Calculated properties

crystal & space group & system & functional & remark & result & lab value \\
\hline
PdW31 & Fm-3m & - & hybrid DFT (HSE06) & - & electronic density of states near the Fermi level (within about 0.4 eV) 0.363 states/eV per atom & - \\
Sn2Si6C7Ge & Cm & neutral C vacancy (site 4 of 7), 32-atom cell & r2SCAN+SOC & - & electronic density of states near the Fermi level (within about 0.4 eV) 0.116 states/eV per atom & - \\
Mg1 N2 Ta1 & I4$_{1}$/amd, no. 141 & substitutional C on the N site (C$_{\mathrm{N}}$), 1 out of 16 & DFT (r2SCAN) & - & electronic density of states near the Fermi level (within about 0.4 eV) 0.208 states/eV per atom & - \\
Fe3Sn & Fm-3m & - & MS-PBEl & - & electronic density of states near the Fermi level (within about 0.4 eV) 0.890 states/eV per atom; spin polarization P close to the Fermi level -51.21 %; maximum local spin moment 2.598 Bohr magnetons & Fe3Sn (P63/mmc): ordered moment = 2.27 μB (single crystal, for Fe, 2 K, SQUID saturation magnetisation per Fe) \\
MoIr3O8 & R-3 & - & SCAN & - & electronic density of states near the Fermi level (within about 0.4 eV) 0.348 states/eV per atom & - \\
Se4 Ta2 Te2 W1 & P3m1, no. 156 & substitutional I on the Se site (I$_{\mathrm{Se}}$) (site 2 of 4), 1 out of 16 & r2SCAN+rVV10 & doubtful: the cells may differ in a second way, such as a distortion that only some of them made, so their differences needn't come from the stated change & electronic density of states near the Fermi level (within about 0.4 eV) 0.405 states/eV per atom & - \\
YMn2Ge2 & I4/mmm & neutral Y interstitial, 25-atom cell & HISS & - & electronic density of states near the Fermi level (within about 0.4 eV) 0.260 states/eV per atom; spin polarization P close to the Fermi level -36.32 %; net spin magnetic moment per cell 38.11 Bohr magnetons; maximum local spin moment 4.110 Bohr magnetons & - \\
Mo1 N2 Zr1 & R$\bar{3}$, no. 148 & - & HSE12s & - & electronic density of states near the Fermi level (within about 0.4 eV) 0.233 states/eV per atom & - \\
Al9 Co1 Mo1 Nb1 & P312, no. 149 & - & HSE03 & - & electronic density of states near the Fermi level (within about 0.4 eV) 0.440 states/eV per atom & - \\
B2 Ge1 Mg2 Rh5 & P4/mbm, no. 127 & substitutional Al on the Ge site (Al$_{\mathrm{Ge}}$), 1 out of 4 & SG4 & - & electronic density of states near the Fermi level (within about 0.4 eV) 0.239 states/eV per atom & - \\
ordered Sc$_{2}$Ga$_{2.5}$Al$_{0.5}$ & P4/m, no. 83 & neutral Al-on-Ga antisite defect (Al$_{\mathrm{Ga}}$) (9-fold site), supercell size: 30 atoms & DFT (LDA) & - & electronic density of states near the Fermi level (within about 0.4 eV) 0.500 states/eV per atom & - \\
Sc2RuNi & Fm-3m & - & DFT (PBEsol) & - & electronic density of states near the Fermi level (within about 0.4 eV) 0.446 states/eV per atom & - \\
Ca1 Ni1 Rh1 Si2 & I$\bar{4}$m2, no. 119 & neutral O interstitial (O$_{\mathrm{i}}$), supercell size: 25 atoms & vdW-DF-cx & - & electronic density of states near the Fermi level (within about 0.4 eV) 0.504 states/eV per atom & - \\
Ca3Zn4 & Immm & - & DFT (r2SCAN) & - & electronic density of states near the Fermi level (within about 0.4 eV) 0.646 states/eV per atom & - \\
Y2Rh3PdGa4 & C222 & Zr substituting for Y, 1 in 6 & hybrid DFT (HSE06) & - & electronic density of states near the Fermi level (within about 0.4 eV) 0.412 states/eV per atom & - \\
Al3 Ir1 & P6$_{3}$/mmc, no. 194 & substitutional Ga on the Ir site (Ga$_{\mathrm{Ir}}$), Ga doping level: 5.56% & DFT (LDA) & - & electronic density of states near the Fermi level (within about 0.4 eV) 0.234 states/eV per atom & - \\
Ni3N & P6322 & O substituting for N, 1 in 6 & hybrid DFT (HSE06) & - & electronic density of states near the Fermi level (within about 0.4 eV) 0.356 states/eV per atom & - \\
molybdenum mononitride & P31c, no. 159 & - & HSE03 & doubtful: the cell isn't fully relaxed & electronic density of states near the Fermi level (within about 0.4 eV) 0.288 states/eV per atom & - \\
Au2Ag7 & P-62m & Pt substituting for Ag (11-fold site), 1 in 21 & hybrid DFT (HSE06) & - & electronic density of states near the Fermi level (within about 0.4 eV) 0.246 states/eV per atom & - \\
TiZnGa & P-6m2 & neutral Ga-on-Zn antisite, 36-atom cell & DFT (r2SCAN) & - & electronic density of states near the Fermi level (within about 0.4 eV) 0.429 states/eV per atom & - \\
Br1 Cl1 O1 Os1 & C2/c, no. 15 & - & TM & - & electronic density of states near the Fermi level (within about 0.4 eV) 0.260 states/eV per atom & - \\
Fe2 Mn1 Ni5 Pt2 & C2/m, no. 12 & - & DFT (r2SCAN) & - & electronic density of states near the Fermi level (within about 0.4 eV) 0.581 states/eV per atom; spin polarization P close to the Fermi level -46.53 %; maximum local spin moment 3.655 Bohr magnetons & - \\
In5 Rh2 Zn1 & P4$_{2}$/m, no. 84 & neutral Zn-on-In antisite defect (Zn$_{\mathrm{In}}$) (2-fold site), supercell size: 32 atoms & hybrid DFT (HSE06) & - & electronic density of states near the Fermi level (within about 0.4 eV) 0.266 states/eV per atom & - \\
Cu1 In1 Se8 Ti4 & I$\bar{4}$m2, no. 119 & neutral In-on-Ti antisite defect (In$_{\mathrm{Ti}}$), supercell size: 28 atoms & hybrid DFT (HSE06) & - & electronic density of states near the Fermi level (within about 0.4 eV) 0.077 states/eV per atom; spin polarization P close to the Fermi level 96.03 %; net spin magnetic moment per cell 7 Bohr magnetons; maximum local spin moment 0.910 Bohr magnetons & - \\
6H-BaFeO3 & P63/mmc & Pb substituting for Fe (site 2 of 2), 1 in 6 & hybrid DFT (HSE06) & - & electronic density of states near the Fermi level (within about 0.4 eV) 0.000 states/eV per atom; net spin magnetic moment per cell 18 Bohr magnetons; maximum local spin moment 4.018 Bohr magnetons & - \\
As1 La2 Te1 & R$\bar{3}$m, no. 166 & neutral As vacancy (V$_{\mathrm{As}}$), supercell size: 28 atoms & hybrid DFT (HSE06) & - & electronic density of states near the Fermi level (within about 0.4 eV) 0.378 states/eV per atom & - \\
Sn2Si3C2Ge3 & I-4m2 & In substituting for Si (next to 4 C), 1 in 15 & BEEF-vdW & - & electronic density of states near the Fermi level (within about 0.4 eV) 0.095 states/eV per atom & - \\
P1 Rh1 Ti1 & P31m, no. 157 & neutral Rh-on-Ti antisite defect (Rh$_{\mathrm{Ti}}$), supercell size: 27 atoms & HSEsol & - & electronic density of states near the Fermi level (within about 0.4 eV) 0.410 states/eV per atom & - \\
Ti7CN6 & C2/m & neutral Ti vacancy (site 4 of 4), 42-atom cell & r2SCAN+rVV10 & - & electronic density of states near the Fermi level (within about 0.4 eV) 0.326 states/eV per atom & - \\
Fe3 Pd5 & P4/mmm, no. 123 & substitutional Cu on the Fe site (Cu$_{\mathrm{Fe}}$) (site 1 of 2), Cu doping level: 16.7% & DFT (PBEsol) & - & electronic density of states near the Fermi level (within about 0.4 eV) 0.765 states/eV per atom; spin polarization P close to the Fermi level -45.59 %; net spin magnetic moment per cell 18.13 Bohr magnetons; maximum local spin moment 3.265 Bohr magnetons & - \\
Heusler Co2MnGa & Fm-3m & Ni substituting for Ga, 25% Ni & DFT (PBEsol) & - & electronic density of states near the Fermi level (within about 0.4 eV) 0.899 states/eV per atom; spin polarization P close to the Fermi level 16.25 %; net spin magnetic moment per cell 18.76 Bohr magnetons; maximum local spin moment 2.675 Bohr magnetons & - \\
Ge8 Mo1 Ta1 W2 & Pm, no. 6 & - & v2-sregTM & - & electronic density of states near the Fermi level (within about 0.4 eV) 0.302 states/eV per atom & - \\